rock-salt RbBr in Fm-3m | optB86b-vdW | rigidity modulus μ of the isotropic aggregate 7.13 GPa | isotropic Young's modulus 18.4 GPa | polycrystalline Poisson's ratio ν 0.294 | elastic stiffness coefficient c<sub>11</sub> 38.5 GPa | elastic stiffness coefficient c<sub>12</sub> 3.1 GPa | elastic stiffness coefficient c<sub>13</sub> 3.1 GPa; vs measured: shear modulus 6.5 GPa (298 K, Hill average of single-crystal elastic constants, ultrasonic), Young's modulus 17 GPa (polycrystal, 298 K), Poisson's ratio 0.301 (rock salt, single crystal, 300 K, Hill average of measured single-crystal constants, ultrasonic pulse), C11 31.7 GPa (single crystal, 298 K, adiabatic), C12 4.9 GPa (NaCl structure, 298 K, adiabatic)
Ca<sub>2</sub>N (dicalcium nitride) in R-3m | RPBE | rigidity modulus μ of the isotropic aggregate 14.2 GPa | isotropic Young's modulus 37.2 GPa | polycrystalline Poisson's ratio ν 0.308 | elastic stiffness coefficient c<sub>11</sub> 94.7 GPa | elastic stiffness coefficient c<sub>12</sub> 26.5 GPa | elastic stiffness coefficient c<sub>13</sub> 4.5 GPa
C15 yttrium dialuminide | SCAN | rigidity modulus μ of the isotropic aggregate 63.7 GPa | isotropic Young's modulus 153 GPa | polycrystalline Poisson's ratio ν 0.198 | elastic stiffness coefficient c<sub>11</sub> 184 GPa | elastic stiffness coefficient c<sub>12</sub> 34.5 GPa | elastic stiffness coefficient c<sub>13</sub> 34.5 GPa; vs measured: C11 171 GPa
magnesium aluminate spinel in Fd-3m | r2SCAN | rigidity modulus μ of the isotropic aggregate 107 GPa | isotropic Young's modulus 272 GPa | polycrystalline Poisson's ratio ν 0.274 | elastic stiffness coefficient c<sub>11</sub> 283 GPa | elastic stiffness coefficient c<sub>12</sub> 159 GPa | elastic stiffness coefficient c<sub>13</sub> 159 GPa; vs measured: shear modulus 106 GPa (294 K, impulse excitation of vibration), Young's modulus 271 GPa (spinel, ceramic), Poisson's ratio 0.28 (300 K, isotropic aggregate average, from elastic constants), C11 282.9 GPa (spinel, 293 K), C12 153.72 GPa (spinel, single crystal, 298 K)
paraelectric antimony sulfoiodide | MS2 | rigidity modulus μ of the isotropic aggregate 8.41 GPa | isotropic Young's modulus 20.9 GPa | polycrystalline Poisson's ratio ν 0.245 | elastic stiffness coefficient c<sub>11</sub> 21.5 GPa | elastic stiffness coefficient c<sub>12</sub> 5.1 GPa | elastic stiffness coefficient c<sub>13</sub> 9.6 GPa
YAG (Y3Al5O12) in Ia-3d | HSE06+D3 | rigidity modulus μ of the isotropic aggregate 117 GPa | isotropic Young's modulus 294 GPa | polycrystalline Poisson's ratio ν 0.250 | elastic stiffness coefficient c<sub>11</sub> 351 GPa | elastic stiffness coefficient c<sub>12</sub> 118 GPa | elastic stiffness coefficient c<sub>13</sub> 118 GPa; vs measured: shear modulus 113 GPa, Young's modulus 280 GPa (garnet, 300 K), Poisson's ratio 0.25 (single crystal), C11 333 GPa (cubic), C12 112 GPa (single crystal, 298 K)
rocksalt yttrium monosulfide | HSE06+D3 | rigidity modulus μ of the isotropic aggregate 52.5 GPa | isotropic Young's modulus 136 GPa | polycrystalline Poisson's ratio ν 0.297 | elastic stiffness coefficient c<sub>11</sub> 285 GPa | elastic stiffness coefficient c<sub>12</sub> 25.2 GPa | elastic stiffness coefficient c<sub>13</sub> 25.2 GPa; vs measured: shear modulus 48.9 GPa (from the elastic constants, on a single crystal), Young's modulus 125.5 GPa (single crystal, isotropic average of ultrasonic single-crystal elastic constants), Poisson's ratio 0.284 (NaCl type, polycrystal), C11 250 GPa, C12 20 GPa
B<sub>4</sub>C (boron carbide) in Cm | PBE0 | rigidity modulus μ of the isotropic aggregate 215 GPa | isotropic Young's modulus 502 GPa | polycrystalline Poisson's ratio ν 0.168; vs measured: B4C (R-3m): shear modulus 188 GPa (ceramic, hot pressed, 21.7 wt% C), Poisson's ratio 0.162 (ceramic); B4C (rhombohedral, R-3m): Young's modulus 448 GPa